Calculated properties

Within DFT (r2SCAN), a neutral vacant copper site in stannite SnHgCu2S4 (μ_Cu at the Cu-rich limit) is found to have a ΔEf of 0.77 eV.

Within DFT (r2SCAN), Cr5B3 [I4/mcm] is found to have a modulus of rigidity of 216 GPa and an E of 527 GPa.

Within hybrid DFT (HSE06), Ga5As3Te3 [Pmm2] is found to have a theoretical Eg of 0.36 eV.

Within DFT (r2SCAN), the (100) surface of double perovskite Ba2ScNbO6 [Fm-3m] is found to have a surface energy σ of 1.18 J/m2.

Within DFT (r2SCAN), rutile MnF2 [P42/mnm] is found to have a maximum magnetic moment on an individual atom of 4.22 μB, a μ0M of 0.00 T and a ferromagnetic stabilization energy relative to the lowest competing magnetic order of -32.2 meV per magnetic atom. Measurements on MnF2 (P42/mnm) find an ordered moment of 5 μB (rutile, for Mn).

the (100) AlGaMgS4 surface [I-4] was studied in DFT (r2SCAN), where its surface energy σ equals 0.66 J/m2.

cobalt monoboride [Pnma] was studied in r2SCAN+rVV10, where its modulus of rigidity equals 168 GPa and its E equals 430 GPa.

The (10-13) surface of Ta4SiC2 [P63/mmc] was studied in DFT (r2SCAN), where its surface energy σ equals 2.77 J/m2.

Fe2Y3Ge7 [C2/m] was studied in DFT (r2SCAN), where its total magnetic moment per atom equals 0.00 μB/atom.

Within DFT (r2SCAN), AuRh2Hf [P4/mmm] is found to have a formation energy from the elements of -0.76 eV per atom.

Within RPBE, the (110) Sn2Pd3Sb surface [Cmcm] is found to have a work function φ of 4.38 eV.

Al16Pd7Hf6 [Fm-3m] was studied in r2SCAN+rVV10, where its mass per unit volume equals 8.05 g/cm³, its formation energy ΔEcp relative to the most competing phases equals -27 meV atom⁻¹, its atomization energy per atom equals 5.27 eV per atom and its N(EF) equals 0.23 per eV per atom.

Within hybrid DFT (HSE06), Cu2SnTeS2 [Cmc21] is found to have a theoretical Eg of 0.71 eV.

Within r2SCAN+rVV10, zircon-type scandium vanadate is found to have a mass per unit volume of 3.81 g/cm³, a formation energy ΔEcp relative to the most competing phases of -81 meV atom⁻¹ and an atomization energy per atom of 6.61 eV per atom. When ScVO4 (I41/amd) is measured, the density is 3600 kg/m³.

Within DFT (r2SCAN), ScZnAg2F7 [Imm2] is found to have a mass per unit volume of 4.96 g/cm³, a formation energy ΔEcp relative to the most competing phases of 12 meV atom⁻¹ and an atomization energy per atom of 4.25 eV per atom.

Within r2SCAN+rVV10, SnPb3Se4 [Pm-3m] is found to have a mass per unit volume of 7.70 g/cm³, a formation energy ΔEcp relative to the most competing phases of 15 meV atom⁻¹, an atomization energy per atom of 3.55 eV per atom and a N(EF) of 0.01 per eV per atom.

CALGO [I4mm] was studied in a search for hops corrected in HSE06 (with a learned potential, which alone relaxed some or all structures), where its HSE06 migration barrier of interstitial Cu along the lowest-energy path equals 0.758 eV.

Within DFT (r2SCAN), the (100) B1 zirconium carbide surface is found to have a non-dissociative H2 adsorption energy with the r2SCAN functional of -0.12 eV.

Within hybrid DFT (HSE06), ScY3O6 [R-3] is found to have a theoretical Eg of 6.23 eV.

Within r2SCAN+rVV10, the (11-20) surface of Ba2BiTaO6 [R-3] is found to have a VBM depth below vacuum of 5.75 eV.

Within hybrid DFT (HSE06), Lu4Ba3O9 [R3] is found to have a theoretical lowest direct bandgap of 5.03 eV. Experiment gives Lu4Ba3O9 (R3) a band gap of 5.64 eV (powder, diffuse reflectance).

Within r2SCAN, against HSE06's band edges, an iron atom occupying an aluminum lattice site in SnAl2O5 [Cmcm] is found to have a donor depth below Ec of 3.22 eV, a depth of the defect's deepest level from the nearer band edge of 1.88 eV and an acceptor CTL w.r.t. VBM of 4.33 eV.

Within DFT (r2SCAN), Sc2Rh5ZnB2 [P4/mbm] is found to have a bulk modulus K of 205 GPa.

Within DFT (r2SCAN), MgCo7Pd24 [Pm-3m] is found to have a formation energy from the elements of -0.05 eV per atom.